Simulation summary

Compound & Space group & Case & Functional & Remark & Atomic volume [Å^3/atom] & observed \\
\hline
GaInSb$_2$ & P3m1 & - & rSCAN & doubtful: the cell isn't fully relaxed & 32.1 & - \\
GaAlO$_3$ & R$\bar{3}$ & - & GGA-PBE & - & 9.4 & - \\
Zn2SeTe & P-4m2 & - & PET-OMAD-S (machine-learned potential) & - & 25.1 & - \\
RuNdO$_3$ & Pm$\bar{3}$m & - & GGA-PBE & - & 12.4 & - \\
M-yttrium orthotantalate & C2/c & - & GGA-PBE & - & 12.4 & YTaO4 (P2/c): volume = 12.25 Å³/atom (diffraction) \\
Co2Mn & I4/mcm & - & GGA-PBEsol & - & 10.9 & - \\
rock-salt ScS & Fm-3m & - & GGA-PBE & - & 17.8 & volume = 17.23 Å³/atom (diffraction) \\
SnLiCsN$_2$ & P$\bar{4}$m2 & under biaxial strain of +0.5% in the (001) plane & PET-OMat-S (machine-learned potential) & - & 20.0 & - \\